Crystal, Symmetry, Case, Method, Calculated band gap [eV], expt.
CdBi₂Se₄, "C2/m, #12", -, hybrid DFT (HSE06), 1.5, -
Al₇Ni₃Yb₆O₂₄, "I4₁/a, #88", -, r2SCAN+U, 0.8, -
In₂Rh₂MgCa, "P2₁/m, #11", no spin, DFT (r2SCAN), 0.0, -
VAlO₄, "I4₁md, #109", -, hybrid DFT (HSE06), 2.1, -
CrMnO₄, "Cmcm, #63", -, DFT (r2SCAN), 0.3, -
BaLiSeF, "P4/nmm, #129", -, r2SCANh, 4.3, -
ZnCu₂B₂S₅, "C2, #5", -, hybrid DFT (HSE06), 2.9, -
K₃P₇S₁₉, "P1, #1", -, DD-r2SCANH, 3.3, -
BaSrHf2O6, Pmc21, -, hybrid DFT (HSE06), 5.5, -
GaAsO3, P-1, -, r2SCAN+rVV10, 4.0, -
inverse spinel SnZn₂O₄, "Imma, #74", -, DD-r2SCANH with spin-orbit coupling, 3.9, -
Ta₂HfUC₄, "R-3m, #166", -, DFT (PBE), 0.0, -
Re₂SrGe₂, "I4/mmm, #139", -, DFT (r2SCAN), 0.0, -
AgInTe2, Pmc21, -, hybrid DFT (HSE06), 0.8, AgInTe2 (I-42d): band gap 1.0 eV (approximate)
Fe₂CuO₄, "P2₁/m, #11", -, DFT (r2SCAN), 0.2, -
NbTlOBr₄, "C2, #5", -, hybrid DFT (HSE06), 1.8, -
K2AgZnF6, I4/m, -, r2SCAN+rVV10, 0.6, -
Bi₄Y₂Se₉, "P-3m1, #164", -, hybrid DFT (HSE06), 1.0, -
GaAgCs₂Br₆, "R-3m, #166", -, r2SCAN+rVV10, 1.1, -
ZnPbOF₂, "Cmcm, #63", -, hybrid DFT (HSE06), 4.0, -
beta-SiBr₄, -, -, hybrid DFT (HSE06), 5.4, -
wolframite-type NbScO₄, -, -, r2SCANh, 4.9, "band gap 4.8 eV (monoclinic wolframite-type, powder, UV-vis diffuse reflectance)"
monoclinic ScNa₃F₆, -, -, hybrid DFT (HSE06), 9.3, -
CsRbTe, F-43m, -, hybrid DFT (HSE06), 2.6, -